Simulation summary

PBE+U run on CoSn2As2O10 (space group P21/c) finished: net spin moment = 0.20 μ_B/atom
DFT-LDA run on t-ZrO2 finished: volume per atom = 10.8 Å³ per atom; vs experiment: volume = 11.13 Å³/atom (diffraction)
DFT (PBEsol) run on FeCo2Ga (space group Cmmm) finished: E_f = -0.19 eV/atom; vs experiment: FeCo2Ga (Fm-3m): formation enthalpy = -103.2 kJ/mol (powder, 298 K, high-temperature direct synthesis calorimetry)
r2SCAN meta-GGA run on HfTi5N6 (space group P-6m2), cell parameters taken from HfZr5N6 finished: calculated VBM–CBM gap = 0.00 eV
PET-MAD-S 1.6+D3(BJ) (machine-learned potential) run on orthorhombic ZnSnN2 (space group Pna21) finished: volume per atom = 13.3 Å³ per atom
DFT (PBE) run on ordered ZnS0.5Se0.5 (space group Cm) finished: average Zn-site bond length (4 nearest neighbors) = 2.422 Å
CHGNet 0.3.0 (machine-learned potential) run on ordered InGa0.5Al0.5Se3 (space group R3), +2% [0001] uniaxial strain finished: volume per atom = 24.3 Å³ per atom
DFT (PBEsol) run on Zn2SnGeO6 (space group R3), at 4 GPa finished: unit cell dimension a = 5.130 Å, cell parameter along the c axis = 13.68 Å, ρ = 6.679 g/cm3, mean nearest-neighbour distance = 1.939 Å, average Zn-site bond length (6 nearest neighbors) = 2.128 Å
DFT (PBEsol) run on LiAsO3 (space group R-3c) finished: unit cell dimension a = 5.116 Å, cell parameter along the c axis = 14.57 Å, ρ = 3.919 g/cm3, mean nearest-neighbour distance = 1.755 Å, shortest Li–neighbor distance in the first coordination shell = 2.109 Å, longest Li bond length in the first coordination shell = 2.109 Å; vs experiment: LiAsO3 (C2/c): density = 3.66 g/cm³ (single crystal, pycnometry)
DFT (PBE) run on Li4YTaO6 (space group C2) (remark: doubtful: it includes the strain energy of another functional's geometry) finished: E_f = -2.67 eV/atom
SevenNet-l3i5 (machine-learned potential) run on C54 TiSi2 (space group Fddd), -1.5% biaxial strain in the (010) plane finished: volume per atom = 13.9 Å³ per atom; vs experiment: unstrained TiSi2 (Fddd): volume = 14.14 Å³/atom (diffraction)
r2SCAN meta-GGA run on TiWAl4 (space group Amm2) finished: E_f = -0.24 eV/atom
mBJ run on HfSn3S8 (space group R-3m), -1.5% [1-100] uniaxial strain finished: effective mass of electrons = 0.47 m_0
SevenNet-0 (machine-learned potential) run on Ta2GeSi3 (space group Amm2) finished: Hill shear modulus = 33.03 GPa, Hill Young's modulus EH = 92.85 GPa
DFT (PBEsol) run on Pb2Sc2Te5 (space group Cm) finished: ρ = 6.686 g/cm3, mean nearest-neighbour distance = 2.929 Å, unit cell dimension a = 13.33 Å, length of lattice vector b = 6.145 Å, cell parameter along the c axis = 9.516 Å, lattice parameter β (conventional cell) = 133.3 degrees
PET-OMAD-S (machine-learned potential) run on Ta2O5 (space group Pmmn), +1.5% [010] uniaxial strain finished: volume per atom = 13.9 Å³ per atom; vs experiment: unstrained Ta2O5 (Pmmm): volume = 12.73 Å³/atom (diffraction)